Calculated properties

Rh₄Sb₄SeS₃ [R3] (+1.5% isotropic strain within the (0001) plane) was studied in LDA, where its calculated band gap E_g equals 0.75 eV.

HfS3 [P21/m] (+0.5% uniaxial strain along [010]) was studied in HSE06+D3, where its calculated direct band gap equals 2.017 eV, its strain energy equals 0.220 meV per atom and its applied uniaxial stress (σ > 0 for tension) equals 0.777 GPa. As measured, HfS3 (monoclinic ZrSe3-type, P21/m) has a smallest direct gap of 2.3 eV (nanostructure, UV-vis-NIR absorption).

Y₄AuZn [P4/mmm] (+2.4% biaxial (001) strain at constant perpendicular cell length) was studied in r²SCAN, where its near-Fermi-level density of states (DOS, window half-width ≈ 0.2 eV) equals 1.247 states/eV per atom, its strain energy equals 12.18 meV per atom and its direction-averaged in-plane stress σ_ip (positive for tension) equals 2.969 GPa.

Pt₅InGe [P4/mmm] (+1.5% isotropic strain within the (001) plane) was studied in r²SCAN, where its calculated band gap E_g equals 0.00 eV.

Cu4In3Bi [C2/c] was studied in r²SCAN, where its near-Fermi-level density of states (DOS, window half-width ≈ 0.4 eV) equals 0.340 states/eV per atom.

Mn2Fe3Co2Ni3 [P4/mmm] was studied in GGA-PBEsol, where its a-axis lattice constant equals 2.438 Å, its unit-cell edge length c equals 17.55 Å, its crystal density equals 9.094 g/cm^3 and its mean nearest-neighbour (NN) spacing equals 2.414 Å.

MnFeSn [Pnma] was studied in GGA-PBEsol, where its distance from manganese to the furthest atom in its first coordination sphere equals 2.767 Å.

Within optB88-vdW, In₂Ga₄Te₃S₃ [Cm] (sheared by +6.75% between the [010] and [001] axes) is found to have a strain energy of 3.563 meV per atom and a shear stress τ of 0.590 GPa.